{"compound": "RbSc4Zr3N8", "space_group": "R-3m", "method": "r2SCAN meta-GGA", "Fermi-level density of states [per eV per atom]": 0.076}
{"compound": "orthorhombic Ba5 Ta8 Te9", "space_group": "Cmmm", "method": "r2SCAN meta-GGA", "density [g/cm3]": 7.92, "energy relative to competing phases [meV/atom]": 41, "energy of cohesion [eV per atom]": 5.36, "Fermi-level density of states [per eV per atom]": 0.41}
{"compound": "Bi4Ge3O12", "space_group": "I-43d", "method": "DFT (PBEsol)", "E_form [eV per atom]": -1.53}
{"compound": "monoclinic B1 F16 Mg6 Rb1", "space_group": "C2/m", "method": "DFT (PBEsol)", "bulk elastic modulus [GPa]": 42}
{"compound": "tetragonal Ba22 O39 Rb2 Si8", "space_group": "P4/m", "method": "r2SCAN meta-GGA", "atomic volume [Å^3/atom]": 17.1}
{"compound": "SiSe2", "space_group": "C2/c", "method": "HSE06+D3", "atomic volume [Å^3/atom]": 25.5, "experiment": "SiSe2 (Ibam): volume 28.28 Å³/atom (diffraction)"}
{"compound": "cubic Sr2YTaO6 (strontium yttrium tantalate)", "space_group": "Fm-3m", "method": "r2SCANh", "calculated minimum vertical gap between the valence and conduction bands [eV]": 4.91, "density [g/cm3]": 6.22, "experiment": "Sr2YTaO6 (P21/c): optical gap 4.7 eV (at room temperature, from the onset of optical absorption)"}
{"compound": "triclinic Ir1 Mo8 O32 Sc7", "space_group": "P1", "method": "r2SCAN+U", "density [g/cm3]": 5.34, "energy relative to competing phases [meV/atom]": 48}
{"compound": "tetragonal Cd1 Cu2 Ge4 S10", "space_group": "I-42d", "system": "(001) facet", "method": "r2SCAN meta-GGA", "surface energy [J/m^2]": 0.62}
{"compound": "hexagonal B3 Fe1", "space_group": "P-6m2", "method": "r2SCAN meta-GGA", "bulk elastic modulus [GPa]": 235}
{"compound": "rhombohedral Mg1 Nb1 O3", "space_group": "R3c", "method": "r2SCAN meta-GGA", "maximum local magnetic moment [μB]": 0.50, "J_s [T]": 0.21, "absolute spin polarisation at the Fermi level [%]": 100, "E(lowest non-FM order) − E(FM) [meV per magnetic atom]": 47}
{"compound": "MgZnSnIrSbO8", "space_group": "P21", "method": "HSE06 hybrid DFT", "calculated band-gap energy [eV]": 2.36}
{"compound": "rhombohedral N1 Pd2 V2", "space_group": "R-3m", "system": "(0001) facet", "method": "r2SCAN meta-GGA", "surface energy [J/m^2]": 1.22}
{"compound": "trigonal C10 F1 Si10", "space_group": "P-3m1", "method": "r2SCAN+rVV10", "density [g/cm3]": 3.18, "energy relative to competing phases [meV/atom]": 30, "energy of cohesion [eV per atom]": 6.48}
{"compound": "tetragonal As3 Ba1 K1 Mg1 Mn2", "space_group": "P4/nmm", "method": "r2SCAN+rVV10", "bulk elastic modulus [GPa]": 41}
{"compound": "SrAl2O4", "space_group": "Fd-3m", "method": "HSE06 hybrid DFT", "calculated minimum vertical gap between the valence and conduction bands [eV]": 5.45, "experiment": "SrAl2O4 (P21): band gap 6.5 eV"}
{"compound": "tetragonal AlSb (aluminium antimonide)", "space_group": "P42/mnm", "method": "r2SCAN meta-GGA", "atomic volume [Å^3/atom]": 31.0, "experiment": "AlSb (F-43m): volume 28.86 Å³/atom (diffraction)"}
{"compound": "Pt4As8H", "space_group": "P1", "system": "no spin", "method": "r2SCAN meta-GGA", "density [g/cm3]": 10.12, "energy of cohesion [eV per atom]": 4.11, "Fermi-level density of states [per eV per atom]": 0.329}
{"compound": "LaSc(BO3)2", "space_group": "P21", "system": "(001) surface, against: SiC", "method": "band alignment (HSE06, as a correction to r2SCAN)", "remark": "about 0.7 eV more on a face of like energy", "E_v(cubic SiC) − E_v at the HSE06 level [eV]": 1.04, "minimum band offset relative to cubic SiC at the most stable surface (HSE06) [eV]": 1.04}
{"compound": "rock salt cadmium(II) sulfide", "method": "DD-r2SCANH with spin-orbit coupling", "smallest vertical gap relative to the band gap E_g, both from DD-r2SCANH [eV]": 1.69}
{"compound": "tetragonal Ba1 I4 Mg1", "space_group": "I41/a", "system": "(101) facet", "method": "r2SCAN+rVV10", "surface energy [J/m^2]": 0.25}
{"compound": "cubic Pt1 Si1 Zn1", "space_group": "F-43m", "method": "r2SCAN meta-GGA", "magnetic moment [μB per atom]": 0.00}
{"compound": "Sc3RuCl4", "space_group": "I4/m", "method": "r2SCAN+rVV10", "remark": "the magnetic order is undecided", "maximum local magnetic moment [μB]": 0.27, "J_s [T]": 0.00, "absolute spin polarisation at the Fermi level [%]": 0.00, "E(lowest non-FM order) − E(FM) [meV per magnetic atom]": 0.0}
{"compound": "orthorhombic Cs2 O4 Si1 Sr1", "space_group": "Pca21", "method": "r2SCAN meta-GGA", "E_form [eV per atom]": -2.62}